Simulation summary

| crystal | space group | case | measured | theory | remark | result |
|---|---|---|---|---|---|---|
| intermetallic CsKMgPb | Ama2 | - | - | HSE12s | - | computed direct gap Eg,dir 0.402 eV |
| Hg3CdS4 | P-43m | on the lattice of Pb3CdS4 | - | TASK | - | computed direct gap Eg,dir 0.340 eV |
| Cs2ScAlF4Cl4 | I4/mmm | on the lattice of Rb2ScAlF4Cl4 | - | LDA | - | computed direct gap Eg,dir 4.349 eV |
| Be2Mg3Se2Te3 | R3m | - | - | HSE06 | - | computed direct gap Eg,dir 2.249 eV; orientationally averaged effective hole mass (harmonic average) 0.470 m0 |
| Hg2MgSTe2 | I-4m2 | +1% biaxial strain in the (110) plane | - | PBEsol | doubtful: the gap is so narrow that the bands may be crossed or inverted | computed direct gap Eg,dir 0.110 eV |
| Pb2HgS2Te | I-4m2 | - | - | LDA | - | computed direct gap Eg,dir 0.757 eV |
| C20H10N2 | P-1 | - | - | evGW0@r²SCAN | - | computed direct gap Eg,dir 2.619 eV |
| chalcopyrite magnesium silicon arsenide | - | - | optical gap 1.83 eV (at an unstated temperature) | CAM-B3LYP | - | computed direct gap Eg,dir 4.470 eV; median energy of optical excitations 7.663 eV |
| InAsS3Se | P1 | on the lattice of InPS3Se | - | r2SCAN | - | computed direct gap Eg,dir 2.238 eV |
| Ge2TiSe2Te2 | C2/m | on the lattice of Ge2SnSe2Te2 | - | HSE06 | doubtful: a control may not isolate what it is meant to, or may not be quite as described | computed direct gap Eg,dir 0.601 eV |
| C8H7BrSe2 | P-1 | - | - | r²SCAN+D3(BJ) | - | computed direct gap Eg,dir 0.955 eV |
| indium gallium aluminum phosphide InGaAl5P7 | R3m | +1% biaxial strain in the (0001) plane | - | revPBE0 | - | computed direct gap Eg,dir 2.997 eV; strain energy per atom 2.489 meV per atom; mean in-plane stress σ∥ (positive = tensile) 1.837 GPa |
| barium tin titanium oxide Ba2SnTiO6 | Fm-3m | -1.5% uniaxial strain along [110] | - | HLE17 | - | computed direct gap Eg,dir 2.946 eV |
| C5H13O3P | P21/c | at 2 GPa | - | r²SCANh | - | computed direct gap Eg,dir 6.930 eV |
| C4Te6 | P21/c | at 2 GPa | - | HSE06+D3(BJ) | - | computed direct gap Eg,dir 0.591 eV |
| lithium trisilicate (Li2Si3O7) | Pbcm | +1.6% uniaxial strain along [100], other dimensions held | - | PBEsol | - | computed direct gap Eg,dir 5.286 eV |
| BeAs2 | C2/c | at 4 GPa | - | revPBE0 | - | computed direct gap Eg,dir 1.792 eV |
| lithium barium bismuth antimonide Li2Ba2BiSb | Imma | -2% biaxial strain in the (001) plane | - | LDA | - | computed direct gap Eg,dir 0.316 eV |
| silver aluminum gallium telluride Ag2AlGaTe4 | Pc | - | - | r²SCANh | - | computed direct gap Eg,dir 1.558 eV |
| K2SBr3Cl3 | Fmm2 | - | - | PBE0 | - | computed direct gap Eg,dir 3.347 eV; median energy of optical excitations 5.478 eV |
| Au3AsSeS2 | Cm | - | - | r²SCAN+rVV10 | - | computed direct gap Eg,dir 1.228 eV |
| Sr2CdZnO2S2 | P3m1 | - | - | HSEsol | - | computed direct gap Eg,dir 3.128 eV |
| bismuth indium yttrium telluride BiIn2YTe6 | Cm | on the lattice of BiIn2SbTe6 | - | HSE06+D3(BJ) | - | computed direct gap Eg,dir 1.103 eV |
| HgS | R3m | - | HgS (P3121): band gap 2.1 eV (red form) | PBE0 | - | computed direct gap Eg,dir 0.964 eV |
| C4H12F4O2Te2Pb2 | P-1 | at 4.5 GPa | - | r²SCAN+rVV10+SOC | - | computed direct gap Eg,dir 3.292 eV |
| ZrSn2S3Se3 | Cm | - | - | LDA | doubtful: the gap is so narrow that the bands may be crossed or inverted | computed direct gap Eg,dir 0.336 eV |
| strontium platinum oxide SrPtO3 | P6322 | - | - | M06-HF | - | computed direct gap Eg,dir 10.84 eV |
| CH3Cl | Cmc21 | at 1.5 GPa | - | vdW-DF3-opt2 | - | computed direct gap Eg,dir 5.560 eV |
| In6WO12 | R-3 | on the lattice of Tl6WO12 | - | GW (G0W0 from HSE06) | - | computed direct gap Eg,dir 2.924 eV |
| cesium yttrium scandium selenide Cs2YScSe4 | P-3m1 | on the lattice of Cs2YScS4 | - | HSE06 | - | computed direct gap Eg,dir 3.150 eV; Hill shear modulus 31.15 GPa; Young's modulus E in the Hill approximation 80.33 GPa; elastic stiffness constant C11 92.61 GPa; elastic stiffness constant C12 43.19 GPa; elastic stiffness constant C13 46.30 GPa |
| intermetallic Ti4Co3IrBi4 | P-43m | - | - | LDA+U | - | computed direct gap Eg,dir 0.422 eV |
| Cs2Mg2KTlTe4 | Cm | - | - | revPBE0 | - | computed direct gap Eg,dir 3.365 eV |